* CoNiSi2 (Pmc21), -1.6% biaxial strain in the (001) plane: GGA-PBEsol volume 11.4 Å³/atom
* Sn2CGe (R3m), +2% uniaxial strain parallel to [1-100]: MACE-MPA-0 (machine-learned potential) volume 22.4 Å³/atom
* Ga (I-43d), -1.6% uniaxial strain along [111]: PET-OMat-S (machine-learned potential) volume 19.2 Å³/atom; vs experimental value: unstrained Ga (Cmcm): volume 18.68 Å³/atom (257 K, diffraction)
* PbHfSb2S2 (P4mm): r²SCAN volume 24.6 Å³/atom
* tetrataenite (NiFe): GGA-PBE volume 11.3 Å³/atom; vs experimental value: volume 11.49 Å³/atom (diffraction)
* Bi2S3 (R-3m): LDA volume 24.4 Å³/atom; vs experimental value: Bi2S3 (Pnma): volume 25.11 Å³/atom (diffraction)
* ordered W0.5Mo0.5O3 (Pm): rev-vdW-DF2 volume 12.7 Å³/atom
* TiSn2SiO8 (P3m1), at 2 GPa: GGA-PBEsol volume 23.8 Å³/atom
* LiCl (P6_3mc), -1.6% isotropic strain within the (0001) plane: MACE-MPA-0 (machine-learned potential) volume 21.1 Å³/atom; vs experimental value: unstrained LiCl (Fm-3m): volume 17.00 Å³/atom (diffraction)
* ordered Sn0.5Si0.5O2 (Cmmm), -2% isotropic strain within the (001) plane: LDA volume 9.4 Å³/atom
* ordered Ga0.5Al0.5As (P-4m2), -3% isotropic strain within the (001) plane: GFN1-xTB (tight binding) volume 22.2 Å³/atom
* hexagonal GeSb4Te7 (P-3m1), -2.4% biaxial strain in the (0001) plane: LDA volume 29.6 Å³/atom
* Nd2CoO4 (Fmmm): MACE-MPA-0 (machine-learned potential) (remark: not the ground state) volume 13.2 Å³/atom
* Co2PdNiGe4 (Pm): vdW-DF-cx volume 13.9 Å³/atom
* InPO4 (Pnma), -2.4% uniaxial strain along [010]: GGA-PBEsol volume 12.3 Å³/atom; vs experimental value: unstrained InPO4 (Cmcm): volume 11.75 Å³/atom (diffraction)
* V2O2Te (I4_1md), at 10 GPa: GGA-PBEsol volume 12.8 Å³/atom